{"compound": "CuInS2", "space_group": "R3m", "system": "holes", "method": "r2SCAN + spin-orbit coupling", "remark": "The undoped crystal's own electrons and holes change the coefficient by 10 μV/K or more up to 10²⁰ per cm³ at 300 K, up to 10²⁰ at 600 K and up to 10²¹ at 900 K, and the second set's often at heavier doping and lower temperature too. Those values, of which some even have their sign reversed, hang on the overlap, and on giving electrons and holes the same relaxation time. r2SCAN can close a real gap. HSE06 gives these bands a gap of 0.02 eV", "maximum power factor per unit relaxation time (PF/τ) at 300 K [×10¹⁰ W/(m K² s)]": 10, "maximum power factor per unit relaxation time (PF/τ) at 600 K [×10¹⁰ W/(m K² s)]": 22, "maximum power factor per unit relaxation time (PF/τ) at 900 K [×10¹⁰ W/(m K² s)]": 29}
{"compound": "barium trimolybdate", "space_group": "P21/c", "system": "n-type carriers", "method": "r2SCAN + spin-orbit coupling", "thermopower at 900 K for a doping level of 1e+18 cm⁻³ [uV/K]": -727, "thermopower at 900 K for a doping level of 1e+19 cm⁻³ [uV/K]": -528, "thermopower at 900 K for a doping level of 1e+20 cm⁻³ [uV/K]": -329, "thermopower at 900 K for a doping level of 1e+21 cm⁻³ [uV/K]": -123}
{"compound": "gallium orthotantalate", "space_group": "Pnc2", "method": "DFT-r2SCAN", "remark": "signs depend on the cell's orientation", "electronic contribution to the electro-optic coefficient r33 [pm/V]": 0.46, "electronic contribution to the electro-optic coefficient r51 [pm/V]": 0.06, "electronic contribution to the electro-optic coefficient r42 [pm/V]": 0.01, "electronic contribution to the electro-optic coefficient r13 [pm/V]": 0.06, "electronic contribution to the electro-optic coefficient r23 [pm/V]": 0.01}
{"compound": "KSn(SO4)F", "space_group": "P-1", "system": "valence-band holes", "method": "r2SCAN + spin-orbit coupling", "maximum power factor per unit relaxation time (PF/τ) at 300 K [×10¹⁰ W/(m K² s)]": 5.9, "maximum power factor per unit relaxation time (PF/τ) at 600 K [×10¹⁰ W/(m K² s)]": 15, "maximum power factor per unit relaxation time (PF/τ) at 900 K [×10¹⁰ W/(m K² s)]": 21}
{"compound": "caesium lead fluoride", "space_group": "R3c", "method": "DFT-r2SCAN", "refractive index for light polarized perpendicular to the c axis": 1.667, "refractive index for light polarized along the c axis": 1.670, "measured": "CsPbF3 (Pm-3m): refractive index 1.599 (powder, at 589 nm, grain immersion)"}
{"compound": "Sr3CoN3", "space_group": "P63/m", "method": "DFT-r2SCAN", "DOS-weighted average phonon frequency ωav [cm-1]": 261, "ΘD from the first moment of the phonon DOS [K]": 501, "widest gap in the phonon density of states [cm-1]": 165, "zero-point energy (ZPE) [meV atom⁻¹]": 48.5, "specific heat cv at 298 K [J g⁻¹ K⁻¹]": 0.409}
{"compound": "Ca2MgBi2", "space_group": "Cmc21", "method": "r2SCAN + spin-orbit coupling", "remark": "The undoped crystal's own electrons and holes change the coefficient by 10 μV/K or more up to 10¹⁸ per cm³ at 300 K, up to 10¹⁹ at 600 K and up to 10¹⁹ at 900 K, and the second set's often at heavier doping and lower temperature too. Those values, of which some even have their sign reversed, hang on the gap, and on giving electrons and holes the same relaxation time. r2SCAN usually makes a gap too narrow. HSE06 gives these bands a gap of 0.20 eV", "intrinsic Scc(300 K) [uV/K]": 297, "intrinsic Scc(600 K) [uV/K]": 183, "intrinsic Scc(900 K) [uV/K]": 142}
{"compound": "CuFeAlO4", "space_group": "P21", "method": "r2SCAN+U", "high-frequency edge of the phonon DOS [cm-1]": 761, "ωLO,max at Γ [cm-1]": 761, "DOS-weighted average phonon frequency ωav [cm-1]": 391, "ΘD from the first moment of the phonon DOS [K]": 749, "widest gap in the phonon density of states [cm-1]": 7, "zero-point energy (ZPE) [meV atom⁻¹]": 72.6}
{"compound": "B1 strontium monosulfide", "method": "r2SCAN+rVV10 and r2SCAN", "effective LO phonon energy ħω_LO [meV]": 36}
{"compound": "Li2ZrF6", "space_group": "P-31m", "system": "electrons", "method": "HSE06 + spin-orbit coupling", "remark": "The electrons are so heavy that they may hop rather than move in bands, which the calculation assumes", "maximum power factor per unit relaxation time (PF/τ) at 300 K [×10¹⁰ W/(m K² s)]": 13, "maximum power factor per unit relaxation time (PF/τ) at 600 K [×10¹⁰ W/(m K² s)]": 14, "maximum power factor per unit relaxation time (PF/τ) at 900 K [×10¹⁰ W/(m K² s)]": 12}
{"compound": "AgIn3Sb2Te2", "space_group": "P-4m2", "system": "at 300 K", "method": "r2SCAN+rVV10", "Λ_median of heat-carrying phonons [nm]": 33, "median velocity of the phonons responsible for heat conduction [km s⁻¹]": 1.5, "median lifetime of heat-carrying phonons [ps]": 24}
{"compound": "K5CuAs2", "space_group": "P63/mmc", "method": "r2SCAN and r2SCAN+rVV10", "remark": "has imaginary modes", "static εr": 12}